First-principles data

compound & symmetry & case & functional & remark & result & observed \\
\hline
BaHfSb2O8 & C2/m & - & PBEsol & - & lowest optical-branch frequency at the BZ center (negative for an imaginary mode) -39.89 cm-1; mean high-frequency relative permittivity 3.653; zero-frequency electronic refractive index (directional average) 1.911 & - \\
ceria (CeO$_{2}$) & - & -4.5% isotropic strain within the (110) plane & SevenNet-l3i5 (machine-learned potential) & - & V/N 13.0 Å³/atom & unstrained CeO2 (Fm-3m): volume = 13.20 Å³/atom (diffraction) \\
MgLaScCd & Imm2 & - & PBEsol & - & density of states within about 0.4 eV of the Fermi energy 1.085 states/eV per atom; max. Γ phonon freq. (computed cell) 215.9 cm-1 & - \\
SnGe5Se5Te & P3m1 & - & OFR2 & - & directional harmonic mean hole mass ⟨1/m$_{h}$*⟩⁻¹ 0.468 m_0 & - \\
TaW$_{4}$ & R$\bar{3}$m & -1% isotropic strain within the (11$\bar{2}$0) plane & PBEsol & - & V/N 15.8 Å³/atom & - \\
GeSi$_{3}$C$_{6}$ & Cm & - & HSE06 & - & V/N 9.7 Å³/atom & - \\
RbAuI$_{2}$ & P6$_{3}$/mmc & - & r2SCAN & - & V/N 61.4 Å³/atom & - \\
Ag2ZnSiS2Te2 & Fmm2 & - & MACE-MPA-0 (machine-learned potential) & - & enthalpy of formation -0.29 eV atom⁻¹ & - \\
NbFeSb (niobium iron antimonide) & F$\bar{4}$3m & -2% isotropic strain within the (001) plane & MGGAC & - & computed bandgap 0.75 eV & unstrained NbFeSb (F-43m): band gap = 0.51 eV (at an unstated temperature, from high-temperature transport measurements) \\
Ca$_{2}$SiGeO$_{6}$ & Pmc2$_{1}$ & - & evGW@r2SCAN & - & computed bandgap 7.23 eV & - \\
TiZr$_{3}$Cu$_{2}$ & P4mm & - & r2SCAN & - & V/N 18.3 Å³/atom & - \\
MgPtRhIn & F$\bar{4}$3m & - & PET-OMAD-S (machine-learned potential) & - & enthalpy of formation -0.59 eV atom⁻¹ & - \\
BaSrMgWO$_{6}$ & F$\bar{4}$3m & 7.5 GPa & PBEsol & - & lowest optical-branch frequency at the BZ center (negative for an imaginary mode) -71.46 cm-1 & - \\
Nb2GaC MAX phase & P63/mmc & -0.75% biaxial strain in the (0001) plane & MACE-MPA-0 (machine-learned potential) & - & V/N 14.7 Å³/atom & - \\
LuCo$_{2}$Ge$_{2}$ & Fmmm & - & HSE06 & - & density of states within about 0.4 eV of the Fermi energy 0.254 states/eV per atom; max. Γ phonon freq. (computed cell) 326.4 cm-1 & - \\
MgLaCuAu & R3m & - & r2SCAN & - & electrical resistivity at 300 K 25.5 μΩ cm & - \\
scheelite-type zirconium silicate & - & - & PBEsol & - & polycrystalline shear modulus in the Voigt-Reuss-Hill approximation 110.0 GPa; E$_{Hill}$ 286.8 GPa; second-order elastic constant C$_{11}$ 436.9 GPa; second-order elastic constant C$_{12}$ 193.3 GPa; second-order elastic constant C$_{13}$ 153.8 GPa; second-order elastic constant C$_{33}$ 342.2 GPa & ZrSiO4 (zircon, I41/amd): shear modulus = 98.5 GPa (293 K, resonant ultrasound spectroscopy), Young's modulus = 230 GPa (298 K) \\
M-YTaO4 & C2/c & - & TM & - & computed minimum vertical band gap 4.325 eV & optical gap = 5.0 eV (single crystal, absorption edge from Tauc plots of polarized transmittance) \\
Hf$_{2}$MoSiC$_{4}$ & P3m1 & [1$\bar{1}$00] axis strained uniaxially by +1.5% & PET-OMAD-S (machine-learned potential) & - & ΔE vs. the undeformed cell 1.366 meV atom⁻¹; uniaxial stress (tension positive) 2.258 GPa & - \\
VNbMoP$_{3}$ & R3 & +0.8% isotropic strain within the (0001) plane & HSE06 & - & V/N 14.4 Å³/atom & - \\
LaAuSn & P6$_{3}$mc & -2% isotropic strain within the (0001) plane & HSE06 & doubtful: the average over energy may be far from the value at the Fermi level itself, and can even change the other way & density of states within about 0.2 eV of the Fermi energy 0.246 states/eV per atom & - \\
Nb$_{2}$TiSnS$_{8}$ & P$\bar{1}$ & uniaxial [001] strain of +3%, laterally clamped & r2SCAN+D3(BJ) & - & computed bandgap 0.00 eV & - \\
Mo$_{4}$Cu$_{3}$Pt & Cmm2 & fixed Mo$_{4}$Ir$_{3}$Pt cell & PBEsol & - & computed bandgap 0.00 eV & - \\
ScPdZn & Cmcm & - & SCAN & doubtful: it includes the strain energy of another functional's geometry & enthalpy of formation -0.81 eV atom⁻¹ & - \\